Simulation summary

## MgHgSi2P4 (space group I-4)
LDA results
volume: 20 Å³ per atom

## ZrIrGe (space group Pnma, no. 62)
SevenNet-0 (machine-learned potential) results
volume: 17 Å³ per atom

## Mg2SSe (space group I-42d)
HSE06 results
volume: 24 Å³ per atom

## Y3Sc3AsS5 (space group Cm, no. 8)
HSE06 results
volume: 20 Å³ per atom

## Nb2PtAl3 (space group R-3m, no. 166)
MACE-MPA-0 (machine-learned potential) results
volume: 16 Å³ per atom

## AgAlSiTe4 (space group I-4, no. 82)
r²SCAN results
volume: 31 Å³ per atom

## MoNi3 (space group P63/mmc, no. 194)
r²SCAN results
volume: 12 Å³ per atom
measured: MoNi3 (Pmmn): volume 11.90 Å³/atom (diffraction)

## NaSr4Ta3O12 (space group Im-3m, no. 229)
r²SCAN results
volume: 13 Å³ per atom

## VFeP (space group Pnma, no. 62)
PET-OMat-S (machine-learned potential) results
volume: 11 Å³ per atom

## ordered Cd0.25Zn0.75Se0.125S0.625Te0.25 (space group Cm, no. 8)
PET-OMat-S (machine-learned potential) results
volume: 24 Å³ per atom

## W4Co8NiPt3 (space group I4/mmm, no. 139)
MACE-MPA-0 (machine-learned potential) results
volume: 13 Å³ per atom

## Cs2Tl3I2Br3 (space group C2/m, no. 12)
PET-MAD-S 1.6+D3(BJ) (machine-learned potential) results
volume: 43 Å³ per atom

## GeBiTe3 (space group P-31m)
r²SCAN+D3(BJ) results
volume: 34 Å³ per atom

## Cu2GeTe3 (space group Cm)
HSEsol results
volume: 26 Å³ per atom

## SrMg2Rh2 (space group P4/mbm, no. 127)
PBEsol results
volume: 18 Å³ per atom

## CsSbF4 (cesium tetrafluoroantimonate) (space group C2, no. 5)
SevenNet-0+D3(BJ) (machine-learned potential) results
volume: 22 Å³ per atom
measured: CsSbF4 (Pbam): volume 20.03 Å³/atom (diffraction)

## RbHg2InTe4 (space group I222)
r²SCAN+D3(BJ)+SOC results
volume: 38 Å³ per atom

## Mo2CrWMn2Al2 (space group P-4m2, no. 115)
LDA results
remark: doubtful
volume: 13 Å³ per atom

## NaCl-type hafnium monoboride
r²SCAN results
volume: 14 Å³ per atom

## BiSbSSe2 (space group P2/m, no. 10)
PET-OMat-S+D3(BJ) (machine-learned potential) results
volume: 26 Å³ per atom

## Ta2WAl (space group P4/mmm, no. 123)
r²SCAN results
volume: 17 Å³ per atom

## Li5CuO4 (space group C2/m, no. 12)
PBEsol results
volume: 9 Å³ per atom

## CdSiSbAs (space group I212121, no. 24)
SevenNet-l3i5 (machine-learned potential) results
volume: 28 Å³ per atom

## Zr6TeSSe10 (space group P1, no. 1)
rev-vdW-DF2 results
volume: 25 Å³ per atom

## Sc6TaO12 (space group R-3)
SevenNet-l3i5 (machine-learned potential) results
volume: 12 Å³ per atom

## Ag3PSe4 (space group P-43m, no. 215)
PET-OMAD-S (machine-learned potential) results
volume: 24 Å³ per atom

## ordered LaCu4Al0.5In0.5 (space group Immm, no. 71)
SevenNet-0 (machine-learned potential) results
volume: 17 Å³ per atom

## Ga6AlBP4Sb4 (space group Cm, no. 8)
PET-OMAD-S (machine-learned potential) results
volume: 23 Å³ per atom

## Rb2Co2NiS4 (space group Fmmm, no. 69)
r²SCAN+rVV10 results
volume: 21 Å³ per atom

## CrSeBr (space group P3m1)
rVV10 results
volume: 24 Å³ per atom

## Cs2PtF4Cl2 (space group I4/mmm, no. 139)
N12 results
volume: 24 Å³ per atom

## Co2Pt6Cu5Ni3 (space group C2, no. 5)
PBEsol results
remark: doubtful: it relaxed to a cell whose proportions differ from the given one's by over 8%
volume: 13 Å³ per atom